DFT results

* Ba2BiTaO6 [C2/m]: LDA calculated band gap 2.35 eV; vs experiment: Ba2BiTaO6 (R-3): band gap = 3.2 eV (film, 40 nm, optical absorption)
* HgSb2S4 [C2/m]: HSE06+D3(BJ) calculated band gap 1.65 eV
* PdNiCo4Y6 [I4/mmm, No. 139]: HSE06 calculated band gap 0.00 eV
* Zn3PbSe2Te2 [Amm2, No. 38], on the lattice of PbCd3Se2Te2: rSCAN calculated band gap 1.07 eV
* PdPtRu2 [P4/mmm, No. 123], on the lattice of Fe2PtPd: HSE06 calculated band gap 0.00 eV
* TiPb2S3Se3 [P3m1, No. 156]: SCAN calculated band gap 0.00 eV
* SC16 GaAs [Pa-3, No. 205], +2.25% biaxial strain in the (111) plane, other dimensions held: HSE06 calculated band gap 0.00 eV; vs experiment: GaAs (phase not stated): band gap = 1.42 eV (approximate, undoped)
* Bi3SbO2Te4 [Cm]: evGW@r2SCAN calculated band gap 1.10 eV
* V2MgO6 [Amm2, No. 38]: PBEsol+U calculated band gap 2.49 eV
* Rb2SBr4I2 [C2/m]: DD-r2SCANH calculated band gap 2.06 eV
* Au2RbCsTe2Se4 [C2, No. 5], -0.5% uniaxial strain along [100]: HSE06 calculated band gap 1.76 eV
* GaInCu2Se2S2 [Fmm2, No. 42]: HSE06 calculated band gap 1.09 eV; vs experiment: GaInCu2Se2S2 (alloy, I-42d): band gap = 1.56 eV (nanostructure, 295 K, optical absorption)
* ZrBa2Li2S5 [C2/m, No. 12], +1% biaxial strain in the (001) plane: HSE06 calculated band gap 1.91 eV
* MgTe [Fm-3m, No. 225]: LDA+SOC (remark: doubtful: the gap is so narrow that the bands may be crossed or inverted) calculated band gap 0.02 eV; vs experiment: MgTe (phase not stated): band gap = 3.6 eV
* Hg5S2SeTe2 [C2/m, No. 12]: r2SCAN-L calculated band gap 0.00 eV
* Ga7N2P2As3 [R3m, No. 160], -0.75% biaxial strain in the (0001) plane: r2SCAN+rVV10 calculated band gap 0.00 eV